Simulation summary

- fct PtCo, uniaxially strained by -2% along [001]: revTPSS net magnetic moment 1.1 μB per atom [measured: unstrained PtCo (P4/mmm): net moment 1.2 μB/atom]
- FeF4 (Cmmm): PBEsol+SOC (remark: not the ground state) net magnetic moment 0.0 μB per atom
- Pd2Co3 (I4/mmm): r2SCAN meta-GGA net magnetic moment 1.3 μB per atom
- NiMg$_2$O$_3$ (Immm, no. 71), uniaxially strained by -1.5% along [100]: r2SCAN meta-GGA net magnetic moment 0.0 μB per atom